| crystal | symmetry | functional | volume per atom [Å³ per atom] | measured |
|---|---|---|---|---|
| GdAl2 | Fd-3m | DFT-r2SCAN | 20.5 | - |
| Co$_{8}$O$_{2}$(TeO$_{6}$)(AsO$_{4}$)$_{2}$ | P2$_{1}$/c | r²SCAN+U | 11.3 | Co8O2(TeO6)(AsO4)2 (Cmce): volume 11.23 Å³/atom (diffraction) |
| SmPoCl | P4/nmm | r²SCAN+rVV10 | 27.4 | - |
| NaCrV$_{2}$O$_{7}$ | C2 | r²SCAN+U | 12.4 | - |
| Ba(H$_{2}$PO$_{2}$)$_{2}$ (barium hypophosphite) | Ccce | r²SCAN+rVV10 | 13.1 | volume 13.64 Å³/atom (296 K, diffraction) |
| Sr2LaZn2 | P4/mbm | DFT-r2SCAN | 32.5 | - |
| MnPd$_{6}$Au$_{3}$ | Pbam | DFT-r2SCAN | 15.7 | - |
| Ba$_{2}$TeSe$_{5}$ | Cm | r²SCAN+rVV10 | 30.8 | - |
| Ca$_{2}$Ag$_{4}$Zn$_{5}$ | Fmmm | DFT-r2SCAN | 19.5 | - |
| Sr$_{6}$NiAg | P$\bar{3}$1c | DFT-r2SCAN | 44.4 | - |
| C$_{12}$H$_{10}$Cu$_{3}$N$_{36}$O$_{2}$ | P$\bar{1}$ | r²SCAN+rVV10 | 9.8 | - |
| Rb3CmP2S8 | P21 | r²SCAN+rVV10 | 26.4 | - |
| MnRu5Al6 | Immm | DFT-r2SCAN | 13.4 | - |
| ScSe (scandium monoselenide) | P6$_{3}$/mmc | DFT-r2SCAN | 20.7 | ScSe (Fm-3m): volume 20.09 Å³/atom (diffraction) |
| La$_{2}$Rh$_{3}$As | R$\bar{3}$m | DFT-r2SCAN | 18.9 | - |
| CsKTcO$_{4}$ | P2$_{1}$/m | DFT-r2SCAN | 22.4 | - |